DFT results

crystal & symmetry & system & theory & remark & result & experimental value \\
\hline
Ti2VSi2 & P4/mbm, no. 127 & - & WC & - & density of electronic states g(E) within roughly 0.2 eV on either side of the Fermi level 0.556 states/eV per atom & - \\
GaBN2 & P-4m2, no. 115 & - & PET-MAD-S 1.6+D3(BJ) (machine-learned potential) & - & mean atomic volume 8.3 Å³/atom & - \\
FePd2Rh & I-4m2, no. 119 & - & DFT (PBEsol) & - & local orbital moment on the most magnetic species 0.059 Bohr magnetons & - \\
FeRh4Si2 & R-3m & - & DFT (PBEsol) & - & formation energy -0.61 eV per atom & - \\
Y2Rh6Al3B & P-6m2 & - & hybrid DFT (HSE06) & - & mean atomic volume 15.7 Å³/atom & - \\
InAl4Sb4As & I-4 & - & hybrid DFT (HSE06) & - & calculated direct band gap 1.863 eV; directional harmonic mean hole mass ⟨1/mh*⟩⁻¹ 0.194 m_e & - \\
rock-salt BaO & Fm-3m, no. 225 & - & DFT (PBEsol) & - & calculated direct band gap 1.883 eV & smallest direct gap 3.98 eV (NaCl type, single crystal, 2 K, direct gap at X point) \\
Ga2AsSb & Aem2 & - & DFT (r2SCAN) & - & formation energy -0.32 eV per atom & - \\
CrRh2Sn & I4/mmm, no. 139 & - & DFT (PBEsol) & - & magnetic moment per atom 0.00 Bohr magnetons per atom & - \\
PtAgIr6 & P4/mmm & - & hybrid DFT (HSE06) & - & density of electronic states g(E) within roughly 0.2 eV on either side of the Fermi level 1.026 states/eV per atom & - \\
CsCu2P & I41/amd & - & DFT (r2SCAN) & - & formation energy -0.22 eV per atom & - \\
TlSe-type InTe & - & +0.8% [001] uniaxial strain & DFT (PBEsol) & - & mean atomic volume 30.6 Å³/atom & unstrained InTe (Fm-3m): volume 29.22 Å³/atom (diffraction) \\
IrPTe & P21/c & - & DFT (r2SCAN) & doubtful: two programs disagree under PBEsol & conduction-band effective mass 0.73 m_e & - \\
CB4Cl6O & R3m, no. 160 & external pressure of 1.5 GPa & HSE06+BSE & - & lowest direct exciton binding energy 2.048 eV; spectral position of the lowest-energy bright exciton 3.482 eV; refractive index at λ = 589 nm from the Bethe–Salpeter equation 1.912 & - \\
Sn3Si3C4Ge2 & P3m1 & - & DFT (r2SCAN) & - & density of electronic states g(E) within roughly 0.4 eV on either side of the Fermi level 0.122 states/eV per atom & - \\
MoSn2S2Se4 & P3m1, no. 156 & external pressure of 1.5 GPa & r2SCAN+rVV10 & - & volume strain εV -3.990 % & - \\